Computed values

the study of doping limits (r2SCAN, against HSE06's band edges) gives Tl2Ag2GeTe4 (Ibam) an upper limit of the Fermi level under n-type doping, measured down from the CBM of -0.43 eV. G0W0 from r2SCAN gives Tl5I2Cl3 (C2/m) a theoretical fundamental band gap from G₀W₀ of 3.65 eV. r2SCANh predicts that Hf7Ti(CN2)4N8 (P3m1) has a theoretical energy gap including spin-orbit interaction of 3.17 eV, a density of 7.68 g cm⁻³ and an energy above the lowest-energy combination of other phases of 12 meV atom⁻¹. Experiment gives Ag4Bi2O5 (Pnna) a volume of 16.22 Å³/atom (diffraction). HSE06 gives Ag4Bi2O5 (Pnna) a volume of 17.5 Å³ per atom. r2SCAN gives Ca2VN3 (C2/c) a theoretical energy gap of 1.99 eV. When Li2IrO3 (C2/m) is measured, the bulk modulus is 106 GPa (single crystal, synchrotron single-crystal XRD to 3.8 GPa). r2SCAN gives honeycomb Li2IrO3 a compression modulus of 134 GPa. r2SCAN gives Zr3Ti (Pm-3m) a max. atomic moment of 0.94 μB, a μ0M of 0.00 T, a magnitude of the spin polarisation P at the Fermi energy of 0.00 % and an energy of the lowest non-ferromagnetic order relative to the ferromagnetic state of -19 meV per magnetic atom. r2SCAN gives ZrSb (Fm-3m) a volume of 25.0 Å³ per atom. r2SCAN predicts that Co2CuGe2 (Pmma) has a crystal elongation from the Wulff construction of 1.024, a flatness of the crystal's equilibrium form of 1.08, an area fraction of the dominant facet family in the Wulff shape of 33 %, a mean specific surface energy of the Wulff polyhedron of 1.58 J/m^2, a formation energy E_f of 5 nm NPs of 0.097 eV/atom and a sphericity Ψ of the equilibrium particle shape of 0.96. the study of a defect (r2SCAN, against HSE06's band edges) predicts that interstitial Al in AgCu2SbSe4 (I-42m) has a defect formation energy at mid-gap under the most favorable growth conditions of 2.37 eV. r2SCAN predicts that PdBe2 (Fddd) has a compression modulus of 166 GPa. r2SCAN+rVV10 gives Pt3Bi4Se2 (P31m) a G of 22 GPa and a Young's modulus E of 58 GPa.